First-principles data

With PBEsol, we obtain for SrWN₃ [P1] a mean atomic volume of 14.1 Å³ per atom. Calculations on CaBiO₂Br [C2/m] with r2SCAN+rVV10 yield a mean atomic volume of 19.3 Å³ per atom. Calculations on GdCo₄B₄ [P4₂/n] with r2SCAN yield a mean atomic volume of 10.1 Å³ per atom. With r2SCAN, we obtain for NaBaLuF₆ [I-4] a mean atomic volume of 17.8 Å³ per atom. When SiS2 (Ibam) is measured, the volume is 24.96 Å³/atom (diffraction). Calculations on orthorhombic SiS₂ [Ibam] with r2SCAN+D3 yield a mean atomic volume of 24.3 Å³ per atom. With r2SCAN+rVV10, we obtain for Li₂AgAs [Cmcm] a mean atomic volume of 17.5 Å³ per atom. With r2SCAN+rVV10, we obtain for KPd₂H₄ [I4/mmm] a mean atomic volume of 15.1 Å³ per atom. When AsO2 (Pnma) is measured, the volume is 13.63 Å³/atom (diffraction). Calculations on AsO₂ [Pnma] with r2SCAN yield a mean atomic volume of 13.9 Å³ per atom. Calculations on AgSbBr₄ [P2/c] with r2SCAN+rVV10 yield a mean atomic volume of 30.7 Å³ per atom. With r2SCAN, we obtain for BaO [R3m] a mean atomic volume of 22.2 Å³ per atom. Calculations on Ba₂Ag₂O [Ibam] with HSE06 yield a mean atomic volume of 32.4 Å³ per atom. Calculations on LiAlSn₂Sb₄ [I-4] with r2SCAN+rVV10 yield a mean atomic volume of 31.8 Å³ per atom. With r2SCAN, we obtain for Mg2Ir3Al [P63/mmc] a mean atomic volume of 15.9 Å³ per atom. Calculations on Hf3ZrN4 [Pm-3m] with r2SCAN yield a mean atomic volume of 11.7 Å³ per atom. With PBEsol, we obtain for BaIn2Ga2 [I4/mmm] a mean atomic volume of 25.1 Å³ per atom. In the lab, KBe2(BO3)F2 (R-3c) shows a volume of 11.75 Å³/atom (291 K, diffraction). Calculations on KBe₂(BO₃)F₂ [R-3c] with r2SCAN+rVV10 yield a mean atomic volume of 11.2 Å³ per atom. With r2SCAN+rVV10, we obtain for CaLaFe₄B₄ [P4/mmm] a mean atomic volume of 13.2 Å³ per atom. With r2SCAN, we obtain for CrSiP [C2/m] a mean atomic volume of 12.9 Å³ per atom. With r2SCAN, we obtain for Hf₆NiSb₂ [P-62m] a mean atomic volume of 20.5 Å³ per atom. In experiments on Cd(IO3)2 (P212121), the volume is 15.86 Å³/atom (diffraction). With PBEsol, we obtain for Cd(IO3)2 [P1] a mean atomic volume of 15.4 Å³ per atom. With r2SCAN, we obtain for URu₂B₂C [I4/mmm] a mean atomic volume of 12.3 Å³ per atom. Calculations on KNbB₂O₆ [Pmn2₁] with r2SCAN yield a mean atomic volume of 13.6 Å³ per atom. Experiment gives ThTe2I2 (C2/m) a volume of 39.44 Å³/atom (diffraction). With r2SCAN+D4, we obtain for ThTe₂I₂ [C2/m] a mean atomic volume of 41.0 Å³ per atom. With r2SCAN, we obtain for CdZn(SCN)₄ [P-1] a mean atomic volume of 19.5 Å³ per atom. With r2SCAN, we obtain for Sc₂CCl [P6₃/mmc] a mean atomic volume of 15.8 Å³ per atom. With r2SCAN+rVV10, we obtain for RbBaScH₆ [P-6] a mean atomic volume of 13.8 Å³ per atom. With PBE, we obtain for YCBr [C2/m] a mean atomic volume of 24.1 Å³ per atom. With r2SCAN+D4, we obtain for Hg2RhSeF5 [Cm] a mean atomic volume of 16.9 Å³ per atom. Calculations on Tl₂Pd₅Se₆ [P-3m1] with PBEsol yield a mean atomic volume of 20.5 Å³ per atom. Calculations on LiSi₂P₃ [Imm2] with r2SCAN yield a mean atomic volume of 19.0 Å³ per atom. With r2SCAN, we obtain for LiCaPdGe [Pnma] a mean atomic volume of 21.3 Å³ per atom. Calculations on CaPb2O3 [Pmmm] with r2SCAN yield a mean atomic volume of 20.9 Å³ per atom.